With PET-OMAD-S (machine-learned potential), we obtain for NbYN2 [#194] an average volume per atom of 12 Å^3/atom.
Calculations on zinc blende magnesium selenide [#216] with LAK yield an average volume per atom of 27 Å^3/atom.
With r2SCAN meta-GGA, we obtain for ZnMg4S3Se2 [#8] an average volume per atom of 23 Å^3/atom.
With SevenNet-l3i5 (machine-learned potential), we obtain for Nb2V3Fe [R-3m] (-1.5% biaxial strain in the (0001) plane) an average volume per atom of 14 Å^3/atom.
With r2SCAN meta-GGA, we obtain for Be3ZnS2Se2 [R3m] an average volume per atom of 17 Å^3/atom.
With DFT-LDA, we obtain for Zr2Ru3Si [#164] an average volume per atom of 15 Å^3/atom.
With PET-MAD-S 1.6 (machine-learned potential), we obtain for SiSn [R-3m] an average volume per atom of 27 Å^3/atom.
With r2SCAN meta-GGA, we obtain for CaBaLi2As2 [#164] an average volume per atom of 24 Å^3/atom.
With AM05, we obtain for LaAg2Ca [#71] an average volume per atom of 25 Å^3/atom.
Calculations on Ga4NP2As [#25] with r2SCAN meta-GGA yield an average volume per atom of 18 Å^3/atom.
With rVV10, we obtain for VSn2S3Se3 [R3] (-1.2% biaxial strain in the (0001) plane) an average volume per atom of 24 Å^3/atom.
Calculations on calcium orthostannate [#55] with PET-OMat-S (machine-learned potential) yield an average volume per atom of 13 Å^3/atom. Experiment gives it a volume of 13.02 Å³/atom (diffraction).
With r²SCAN+rVV10, we obtain for CuAu7 [#225] an average volume per atom of 17 Å^3/atom.
Calculations on Ga2Zn2Ba2Sr [#166] with r2SCAN meta-GGA yield an average volume per atom of 34 Å^3/atom.
With DFT (PBEsol), we obtain for GaAlCu4S6 [#8] an average volume per atom of 18 Å^3/atom.
Calculations on Sn3Cd2HgTe6 [P3m1] with PET-MAD-S 1.6 (machine-learned potential) yield an average volume per atom of 40 Å^3/atom.